DFT-LDA run on ZrTiGeSi3 (C2), +2% (001) biaxial strain finished: volume per atom = 15.7 Å³/atom
r²SCAN run on chalcopyrite copper indium selenide (I-42d) finished: volume per atom = 24.6 Å³/atom [experiment: volume 24.30 Å³/atom (293 K, diffraction)]
MACE-MPA-0 (machine-learned potential) run on NbTi3O8 (C2/m), uniaxial [100] strain of -2.4% finished: volume per atom = 11.1 Å³/atom
vdW-DF-C09 run on AuAlTeSe (Pmm2), at a pressure of 8 GPa finished: volume per atom = 21.1 Å³/atom
rev-vdW-DF2 run on WReS2Se2 (P-6m2) finished: volume per atom = 18.8 Å³/atom
PET-OMAD-S (machine-learned potential) run on L10 PtPd finished: volume per atom = 14.7 Å³/atom
PET-MAD-S 1.6 (machine-learned potential) run on Mg5S3Se2 (R3m) finished: volume per atom = 24.1 Å³/atom
GGA-PBEsol run on lanthanum lutetium oxide (LaLuO3) (P3m1) finished: volume per atom = 14.1 Å³/atom
PBE+U run on Mn3SnAs4O16 (Pm) finished: volume per atom = 13.9 Å³/atom
GGA-PBEsol run on BAlAsBi (P3m1) finished: volume per atom = 21.8 Å³/atom
vdW-DF-cx run on HfZr3Cu2 (P2/m) finished: volume per atom = 18.6 Å³/atom
GGA-PBEsol run on AgAu4Al (P-6m2) finished: volume per atom = 16.9 Å³/atom
PET-MAD-S 1.6+D3(BJ) (machine-learned potential) run on GaB5N5P (Cm) finished: volume per atom = 12.0 Å³/atom
PET-OMat-S (machine-learned potential) run on Sb (Pm-3m) finished: volume per atom = 29.7 Å³/atom [experiment: volume 31.55 Å³/atom (diffraction)]
PET-OMAD-S (machine-learned potential) run on lithium metagallate (LiGaO2) (R3m) finished: volume per atom = 10.8 Å³/atom [experiment: LiGaO2 (Pna21): volume 10.75 Å³/atom (diffraction)]
PET-MAD-S 1.6 (machine-learned potential) run on RbCuTiN2 (P-4m2), uniaxial [100] strain of -3% finished: volume per atom = 16.6 Å³/atom
GGA-PBE run on YAl5N6 (P3m1) finished: volume per atom = 11.8 Å³/atom
GGA-PBE run on zinc-blende CdTe (F-43m), +1% uniaxial strain along [001] finished: volume per atom = 36.5 Å³/atom [experiment: unstrained CdTe (F-43m): volume 34.01 Å³/atom (diffraction)]
MACE-MPA-0+D3(BJ) (machine-learned potential) run on Sn4S7Se (R3m), +1.2% (0001) biaxial strain finished: volume per atom = 23.5 Å³/atom
PBE+D3(BJ) run on In2SeS (P21/m) finished: volume per atom = 24.6 Å³/atom
PET-MAD-S 1.6 (machine-learned potential) run on SrSnPb2 (P4/mmm), at 1 GPa finished: volume per atom = 29.9 Å³/atom
r2SCAN+rVV10 run on L11 CoPt, ISPIN = 1 finished: volume per atom = 12.8 Å³/atom [experiment: CoPt (P4/mmm): volume 13.34 Å³/atom (diffraction)]
PET-MAD-S 1.6 (machine-learned potential) run on HfZrH4 (R-3m) finished: volume per atom = 9.0 Å³/atom
MACE-MPA-0 (machine-learned potential) run on TiPtSi (Pnma), -1.2% (100) biaxial strain finished: volume per atom = 14.9 Å³/atom